crystal, symmetry, system, expt., functional, result
Li2SnN2, P-3m1, +3.38% shear strain between [0001] and [1-100], -, MACE-MPA-0 (machine-learned potential), lowest optical phonon at the zone centre (negative if imaginary) 206.7 cm⁻¹
TiAl, Pmmm, "chemically ordered, Pmmm", -, PET-OMat-S (machine-learned potential), volume 16.7 Å³/atom
Rh3Si2Se2, R-3m, -, -, r²SCAN, density 7.676 g/cm³; mean distance to the nearest neighbour 2.443 Å; lattice constant a 5.516 Å; lattice constant c 12.88 Å; mean distance from the Si site to its first shell of neighbours 2.688 Å
HfTi2NbO8, Imm2, -, -, MACE-MPA-0 (machine-learned potential), bulk modulus 167 GPa
B1 TiC, -, P = 4 GPa, -, GGA-PBEsol, density of states within about 0.2 eV of the Fermi level 0.149 states/eV per atom
Ga2InB3N6, P3m1, -, -, GGA-PBE, hole mass (harmonic mean over directions) 0.983 m_e
rock-salt NbC, Fm-3m, -, "C44 150 GPa (rock salt, single crystal), Poisson's ratio 0.22 (cubic, 293 K), Debye temperature 761 K (NaCl type, calorimetric)", GGA-PBEsol, elastic constant C44 181.7 GPa; Poisson's ratio (Hill average) 0.219; longitudinal speed of sound in a polycrystal 8.837 km/s; transverse speed of sound in a polycrystal 5.299 km/s; elastic Debye temperature 784.8 K
rock-salt SnS, -, -, SnS (Pnma): bulk modulus 36.6 GPa (synchrotron powder XRD under pressure), r²SCAN, bulk modulus 62 GPa
LiNbO3, P21/c, uniaxial strain ∥ [010]: +3%, unstrained LiNbO3 (R3c): volume 10.55 Å³/atom (diffraction), GGA-PBEsol, volume 12.0 Å³/atom
WMo2, C2/m, +5.4% shear strain between [010] and [001], -, rev-vdW-DF2, density of states within about 0.2 eV of the Fermi level 0.577 states/eV per atom
TaNbC2, P-6m2, P = 20 GPa, -, GGA-PBE, lattice constant a 3.610 Å; lattice constant c 4.345 Å; density 10.09 g/cm³; mean distance to the nearest neighbour 2.084 Å; shortest distance from C to its first shell of neighbours 2.084 Å; longest distance from C to its first shell of neighbours 2.173 Å
BaCuF4, Cmc21, -, -, rSCAN, net magnetic moment 0.17 μB/atom